First-principles data

- chalcopyrite BeSnAs2: HSE06 atomic volume 22.1 Å³ per atom
- xenotime-type DyAsO4: r2SCAN atomic volume 13.1 Å³ per atom [observed: volume = 13.10 Å³/atom (diffraction)]
- Ca2SnGeN4 (Pmn21): r2SCAN atomic volume 15.2 Å³ per atom
- Hf2Ti2N3 (C2/m): r2SCAN atomic volume 12.0 Å³ per atom
- LaAl5 (P6/mmm): r2SCAN atomic volume 20.0 Å³ per atom
- NaCu2Te2 (P-3m1): optB86b-vdW atomic volume 23.4 Å³ per atom
- D019 Mg0.25Cd0.75 (P63/mmc): r2SCAN atomic volume 21.0 Å³ per atom [observed: volume = 21.22 Å³/atom (diffraction)]
- Ba8AgGa2 (C2/m): r²SCAN+rVV10 atomic volume 42.9 Å³ per atom